| compound | symmetry | system | functional | remark | result | experiment |
|---|---|---|---|---|---|---|
| C15 ZrW2 | - | +1.2% uniaxial strain along [111] | EAM (force field) | - | strain-induced change in total energy 2.157 meV atom⁻¹; uniaxial stress σ (positive in tension) 3.103 GPa | - |
| YIn3N4 | Cmmm | - | PBE | - | lattice parameter a 6.705 angstrom; lattice parameter b 9.461 angstrom; c lattice constant 3.401 angstrom; ρ 7.533 g/cm³; average nearest-neighbor distance ⟨dNN⟩ 2.351 angstrom; minimum first-shell distance around N 2.319 angstrom | - |
| K2NiF4-type Sr2ZrO4 | - | -2.4% uniaxial strain along [001] | rigid-ion Morse (force field) | - | atomic volume 15.6 Å³/atom | - |
| ordered InSb0.25As0.75 | P-43m | +1% biaxial strain in the (001) plane | GFN1-xTB (tight binding) | without LO-TO splitting | highest Γ-point phonon frequency 218 cm^-1 | - |
| Ti4MoN5 | P-6m2 | - | PBEsol | - | calculated band gap 0.00 eV | - |
| Zr2V3N5 | R-3m | -0.75% uniaxial strain along [0001] | CHGNet 0.3.0 (machine-learned potential) | - | strain-induced change in total energy 0.304 meV atom⁻¹; uniaxial stress σ (positive in tension) -1.201 GPa | - |
| β-tridymite silicon dioxide | - | -3% uniaxial strain along [1-100] | PBE | - | calculated direct gap Eg,dir 5.361 eV | unstrained SiO2 (P42/mnm): optical gap = 8.75 eV (single crystal, 290 K, optical absorption threshold) |
| Pb2GeSiO8 | Cmm2 | on the lattice of Sn2GeSiO8 | SevenNet-l3i5 (machine-learned potential) | - | lowest ω_opt(Γ) (< 0 if imaginary) 38.65 cm^-1 | - |
| Pd3Ag3Sn2 | Pm | - | PBE | doubtful: it includes the strain energy of another functional's geometry | ΔEf 0.00 eV/atom | - |
| Heusler TiFe2Sn | Fm-3m | -2.4% biaxial strain in the (001) plane | vdW-DF-cx | doubtful: the pseudopotential, basis or grid may have caused an error | lowest ω_opt(Γ) (< 0 if imaginary) 210.8 cm^-1 | - |
| In2PCl | P-6m2 | - | rev-vdW-DF2 | - | hole effective mass (harmonic mean over directions) 1.268 m0 | - |
| TaGe | Fm-3m | on the lattice of HfGe | r2SCAN | doubtful | average Fermi velocity 5.804 10⁵ m/s | - |